DFT results

formula	space group	system	method	remark	maximum zone-center phonon frequency (no LO-TO splitting) [cm-1]	measured
AgIr₂La₂	Cmmm, #65	-	MACE-MPA-0 (machine-learned potential)	without LO-TO splitting	138	-
C₈H₅ClN₄	P1̄, #2	at a pressure of 3 GPa	rVV10	without LO-TO splitting	3161	-
La₃Mg₃Pt₂Zn	P6̄2m, #189	-	PET-OMat-S (machine-learned potential)	without LO-TO splitting	231	-
monoclinic benzene (C6H6)	P21/c	-	r2SCAN+D3(BJ)	without LO-TO splitting	3194	-
C6H15N3O7	P21	-	rVV10	without LO-TO splitting	3307	-
Ge₂MnPdY	I4̄m2, #119	-	PET-OMat-S (machine-learned potential)	without LO-TO splitting	247	-
CrSn₃	I4/mmm, #139	-	DFT-PBEsol	without LO-TO splitting	133	-
Ba₇Ga₃O₂	Cmmm, #65	-	DFT-r2SCAN	without LO-TO splitting	265	-
Co₃O₁₂SrV₄	Im3̄, #204	-	PET-OMat-S (machine-learned potential)	without LO-TO splitting	697	-
C₇H₉NO₆S	P1̄, #2	-	SevenNet-l3i5+D3(BJ) (machine-learned potential)	without LO-TO splitting	3186	-
Au₃CoNi₄	Cmmm, #65	-	EAM (force field)	without LO-TO splitting	226	-
CClN	Imm2, #44	-	DFT (LDA)	without LO-TO splitting	2237	CClN (Pmmn): highest zone-centre phonon = 2210 cm⁻¹ (polycrystal, 78 K, Raman)